Al2AsSb (R3m) was studied in PBE+D3(BJ), where its E_f equals -0.21 eV/atom.
Within PBEsol, rhombohedral lithium hexafluorobismuthate (R3̄) is found to have a single-crystal elastic constant C33 of 48.48 GPa, a single-crystal elastic constant C44 of 20.52 GPa, a Poisson's ratio (Hill) of 0.132, a polycrystalline longitudinal sound velocity of 2.707 km/s, a polycrystalline transverse sound velocity of 1.762 km/s and a Debye temperature Θ_D from the average sound velocity of 240.7 K.
Within PBEsol, rhombohedral ordered Sc₀.₂Ga₀.₄Al₀.₄N (R3m) (at p = 10 GPa) is found to have a volume of 11.0 Å³/atom.
Within PBE, rhombohedral Tl₂CS (R3̄m) (remark: doubtful: it includes the strain energy of another functional's geometry) is found to have an E_f of 0.94 eV/atom.
Within PBEsol, Cd2SSe (P4/mmm) (started as P4/mmm) is found to have a volume of 21.1 Å³/atom.
Within r2SCAN, hexagonal SrGa₂P₂ (P6₃/mmc) is found to have a volume of 22.4 Å³/atom.
Within LAK, AlBN2 (P3m1) (-3.6% biaxial strain in the (0001) plane, other dimensions held) is found to have an elastic strain energy of 45.51 meV per atom and an average of the two in-plane principal stresses (tension taken as positive) of -26.10 GPa.
Within PET-OMat-S (machine-learned potential), cubic dititanium carbide (Fd3̄m) (+1% isotropic strain within the (001) plane) is found to have an elastic strain energy of 1.118 meV per atom and an average of the two in-plane principal stresses (tension taken as positive) of 1.395 GPa.
Within optB88-vdW, rhombohedral LiIn (R3̄m) is found to have an E_f of -0.19 eV/atom.
A nanosheet of ordered W₀.₅Mo₀.₅Te₂ (uniaxially strained by +1.5% along a shortest lattice vector) was studied in Stillinger-Weber (force field), where its elastic strain energy equals 2.089 meV per atom and its in-plane uniaxial stress (+ tensile, − compressive) equals 1.201 N/m.
Within PBE, trigonal CuHfN₂ (P3m1) (-4.5% strain along [0001], no Poisson relaxation) is found to have an average DOS within approximately ±0.2 eV of the Fermi level of 0.851 states/eV per atom, an average v_F of 2.560 10⁵ m/s, an elastic strain energy of 26.64 meV per atom and a uniaxial tensile stress (negative in compression) of -16.07 GPa.
Within PBE+D3, 2H-zinc sulphide (-2.4% isotropic strain within the (0001) plane) is found to have an elastic strain energy of 12.78 meV per atom and an average of the two in-plane principal stresses (tension taken as positive) of -4.095 GPa.
Within GW (G0W0 from PBE), cubic SrHfO3 (Pm-3m) (at 2 GPa) is found to have a calculated lowest direct band-gap energy E_dir of 5.839 eV. As measured, SrHfO3 (Pnma) has a band gap of 6.1 eV (film, spectroscopic ellipsometry).
orthorhombic MnCu₇As₄ (Amm2) was studied in PBE, where its E_f equals -0.01 eV/atom.
monoclinic Sc₂GaY₃N₆ (Cm) was studied in optB88-vdW, where its volume equals 13.3 Å³/atom.
Within RPBE, a sheet of MoReS4 is found to have an average DOS within approximately ±0.2 eV of the Fermi level of 0.544 states/eV per atom.
orthorhombic SmNiSi₃ (Cmmm) was studied in PBE, where its E_f equals -0.68 eV/atom.
Within r2SCAN, rhombohedral Na₂Mn₃VO₈ (R3̄m) is found to have a net magnetic moment μ of 0.86 μ_B/atom.
monoclinic Sn₂PbSiO₈ (C2) was studied in MACE-MPA-0+D3(BJ) (machine-learned potential), where its arithmetic mean of the Voigt and Reuss shear moduli equals 28.26 GPa, its polycrystalline Young's modulus (Hill) equals 77.55 GPa, its Poisson's ratio (Hill) equals 0.372, its polycrystalline longitudinal sound velocity equals 4.807 km/s, its polycrystalline transverse sound velocity equals 2.170 km/s and its Debye temperature Θ_D from the average sound velocity equals 303.4 K.
monoclinic MgGeO₂ (Cm) was studied in LDA, where its effective mass of electrons equals 0.86 m0.
trigonal Si₂CGe (P3m1) (under uniaxial strain of -2.25% in the [0001] direction) was studied in PBE, where its average DOS within approximately ±0.4 eV of the Fermi level equals 0.155 states/eV per atom, its elastic strain energy equals 4.796 meV per atom and its uniaxial tensile stress (negative in compression) equals -4.809 GPa.
Within LAK, cubic barium aluminum tantalate (Fm3̄m) (remark: doubtful) is found to have a harmonic average of the effective mass of holes over crystal directions of 1.248 m0.
Within RPBE, rocksalt lead(II) telluride (Fm3̄m) (at p = 2 GPa) is found to have a volume of 34.7 Å³/atom. Experiment gives PbTe (Fm-3m) at ambient pressure a volume of 33.90 Å³/atom (diffraction).
monoclinic AgCuO₂ (C2/m) (-2% isotropic strain within the (001) plane) was studied in PET-OMAD-S (machine-learned potential), where its elastic strain energy equals 4.040 meV per atom and its average of the two in-plane principal stresses (tension taken as positive) equals -2.659 GPa.
Within PBE, rocksalt titanium mononitride (Fm3̄m) is found to have an E_f of -2.00 eV/atom. In the lab, it shows a formation enthalpy of -80 kcal/mol, or -1.73 eV/atom (298 K).
Within PBEsol, MnPdPtCo (P4mm) (remark: doubtful: it relaxed to a cell whose proportions differ from the given one's by over 8%) is found to have a volume of 13.2 Å³/atom.
Within PET-MAD-S 1.6 (machine-learned potential), Mo2Co2NiSi4 (P3m1) is found to have a volume of 13.6 Å³/atom.
Within PBE, W4Ta (R-3m) is found to have a volume of 16.4 Å³/atom.
orthorhombic ordered Rb₀.₅Li₀.₅TaO₃ (Amm2) (-2% isotropic strain within the (001) plane) was studied in PBE, where its effective mass of electrons equals 0.51 m0.
Within PBE, monoclinic sodium plumbite (C2/c) (same cell size and shape as Ag₂PbO₂) is found to have an effective mass of electrons of 0.53 m0.
Within PET-OMat-S (machine-learned potential), L12 Pt3Zn (Pm-3m) is found to have a wavenumber of the lowest-lying optical phonon at the Brillouin zone centre (negative if imaginary) of 90.90 1/cm.
orthorhombic Hf₃VCN₃ (Amm2) (FM state) was studied in WC, where its calculated band gap equals 0.00 eV.